Calculated properties

r2SCAN predicts that InGa6P7 (R3m, No. 160) has an a-axis length of 3.898 Å, a c of 67.05 Å, a density ρ of 4.235 g/cm3 and a mean nearest-neighbour distance of 2.369 Å.

SevenNet-l3i5 (machine-learned potential) gives Ba2CuZn (R3m, No. 160) (at 4.5 GPa) (remark: doubtful: it relaxed to a cell whose proportions differ from the given one's by over 8%) a cell volume per atom of 30 Å³ per atom.

HSE06 gives ordered Ba0.5Sr0.5Si2 (F-43m, No. 216) an enthalpy of formation of -0.2 eV per atom.

PBEsol predicts that VGaCo2 (P4/mmm, No. 123) has a cell volume per atom of 12 Å³ per atom. In experiments on VGaCo2 (Fm-3m), the volume is 12.08 Å³/atom (diffraction).